First-principles data

1. Ru6CoNi3 [P4mm]: SevenNet-l3i5 (machine-learned potential) volume 12.9 Å³ per atom
2. Pd5Hg [P4/mmm]: PET-OMAD-S (machine-learned potential) volume 15.3 Å³ per atom
3. WPd2Ni2 [C2/m]: PBEsol volume 13.0 Å³ per atom
4. Ta2SnO6 [C2/c], -4.5% biaxial strain in the (010) plane: PBEsol volume 12.2 Å³ per atom; vs expt.: unstrained Ta2SnO6 (Cc): volume 12.85 Å³/atom (diffraction)
5. In2Al2NAs3 [Cmmm]: PBEsol volume 18.2 Å³ per atom
6. Co5Cu3 [R-3m], +0.75% biaxial strain in the (0001) plane: PET-OMat-S (machine-learned potential) volume 11.3 Å³ per atom
7. Hg7Se6Te [R3m], at 1.5 GPa: r2SCAN volume 29.6 Å³ per atom
8. Pd6Se [R-3m], -2% uniaxial strain along [1-100]: GFN1-xTB (tight binding) volume 15.7 Å³ per atom
9. Tl2WBr6 [Fm-3m], -3% biaxial strain in the (111) plane: PET-OMat-S (machine-learned potential) volume 31.9 Å³ per atom
10. MnAu5 [Pmmn], -2.4% biaxial strain in the (100) plane: SevenNet-0 (machine-learned potential) volume 17.4 Å³ per atom
11. delafossite silver aluminium oxide [R-3m], +1.5% uniaxial strain along [11-20]: HSE06 volume 11.1 Å³ per atom; vs expt.: unstrained AgAlO2 (P63/mmc): volume 11.09 Å³/atom (diffraction)
12. TiNiSi3 [Cmmm]: PET-OMat-S (machine-learned potential) volume 14.3 Å³ per atom
13. Au3Cu7 [C2/m]: PET-MAD-S 1.6 (machine-learned potential) volume 13.5 Å³ per atom
14. O [P42/mnm]: PET-OMat-S+D3(BJ) (machine-learned potential) volume 19.6 Å³ per atom
15. BaCuZn3 [Pm-3m]: SG4 volume 21.3 Å³ per atom
16. CoCu3Al4 [Cmmm]: r2SCAN volume 12.4 Å³ per atom
17. CuCo2Ni [I-4m2]: LDA volume 10.2 Å³ per atom
18. Ca2Pt2Li [Immm]: r2SCAN volume 20.7 Å³ per atom
19. cinnabar (mercury(II) sulfide), at 1.5 GPa: optPBE-vdW volume 24.5 Å³ per atom; vs expt.: HgS (P3221) at ambient pressure: volume 23.55 Å³/atom (diffraction)
20. Pb4Sn3Te7 [R3m], -1.2% biaxial strain in the (0001) plane: PBEsol volume 32.1 Å³ per atom
21. Ca3MgC6 [Pm]: r2SCAN volume 15.8 Å³ per atom
22. Pt2Pd8MgInGe2 [I4/mmm]: SevenNet-l3i5 (machine-learned potential) volume 16.5 Å³ per atom
23. ordered Hg0.2Mg0.8Se0.4Te0.6 [R3m], -0.8% uniaxial strain along [11-20]: r2SCAN volume 31.0 Å³ per atom
24. MgCoNi3O8 [R-3m], +3% biaxial strain in the (11-20) plane: r2SCAN+rVV10 volume 10.3 Å³ per atom
25. C12H18Cd2Cl4N6Te2 [P-1]: PET-OMat-S+D3(BJ) (machine-learned potential) volume 12.8 Å³ per atom
26. Al2TeSe [P-3m1]: PET-OMAD-S+D3(BJ) (machine-learned potential) volume 26.1 Å³ per atom
27. NbSn [I4/mmm]: optPBE-vdW volume 23.1 Å³ per atom
28. trifluorophosphine sulfide [Pmn21], at 8 GPa: PET-MAD-S 1.6+D3(BJ) (machine-learned potential) volume 13.3 Å³ per atom
29. Cu2HfSSe2 [C2/m], -1.2% uniaxial strain along [010]: MACE-MPA-0 (machine-learned potential) volume 20.7 Å³ per atom
30. perovskite Ti3AlN, +1.2% uniaxial strain along [001]: r2SCAN volume 13.9 Å³ per atom
31. SrPtO3 [P6322]: r2SCAN+D3(BJ) volume 15.2 Å³ per atom
32. silicon(IV) oxide [Cc], -0.75% biaxial strain in the (001) plane: MACE-MPA-0 (machine-learned potential) volume 15.6 Å³ per atom; vs expt.: unstrained SiO2 (Cc): volume 14.74 Å³/atom (diffraction)